Calculations on NbRhP [No. 62] with r2SCAN+rVV10 yield a bulk elastic modulus of 253 GPa.

Calculations on Ti$_2$Ga$_5$ [No. 63] with DFT-r2SCAN yield a bulk elastic modulus of 111 GPa.

Calculations on Nb$_5$Al$_2$C$_3$ [No. 166] with DFT-r2SCAN yield a bulk elastic modulus of 201 GPa.

Calculations on Hf$_2$TiN$_3$ [No. 139] with DFT-r2SCAN yield a bulk elastic modulus of 276 GPa.

With DFT (LDA), we obtain for InHf$_4$N$_3$ [No. 194] a bulk elastic modulus of 214 GPa.

With DFT-r2SCAN, we obtain for spinel CdAl$_2$S$_4$ a bulk elastic modulus of 88 GPa. In the lab, CdAl2S4 (I-4) shows a bulk modulus of 44.6 GPa (powder, high-pressure X-ray diffraction).

Calculations on Ca$_3$Ni$_4$Sn$_4$ [No. 217] with DFT-r2SCAN yield a bulk elastic modulus of 80 GPa.

With r2SCAN+rVV10, we obtain for Y$_3$BiTe$_2$ [No. 71] a bulk elastic modulus of 65 GPa.

With r2SCAN+rVV10, we obtain for Hf$_5$Pt [No. 123] a bulk elastic modulus of 125 GPa.

With DFT-r2SCAN, we obtain for Pt5AgAs [P4/mmm] a bulk elastic modulus of 207 GPa.

Calculations on Rh18Zn10AlB8 [P4/mbm] with DFT-r2SCAN yield a bulk elastic modulus of 217 GPa.

With DFT-r2SCAN, we obtain for Sc$_2$Mg$_2$Hf [No. 194] a bulk elastic modulus of 56 GPa.

With DFT-r2SCAN, we obtain for Fe$_5$Ga [No. 12] a bulk elastic modulus of 164 GPa.

Calculations on Hf$_4$CO [No. 14] with DFT-PBEsol yield a bulk elastic modulus of 183 GPa.

With DFT-r2SCAN, we obtain for ErNiGa$_2$ [No. 63] a bulk elastic modulus of 107 GPa.

Calculations on YTi$_4$Co$_5$ [No. 123] with DFT-r2SCAN yield a bulk elastic modulus of 138 GPa.